DFT results

[HSE06@PBE] Ruddlesden-Popper Sr2SnO4 (#139), +1% equibiaxial strain in (001): calculated lowest direct bandgap = 4.798 eV [experimental value: unstrained Sr2SnO4 (Cmce): optical gap 4.6 eV (roughly, at an unstated temperature, by optical absorption)]
[PBE0@PBE] MoSSe, 2D sheet: calculated lowest direct bandgap = 2.783 eV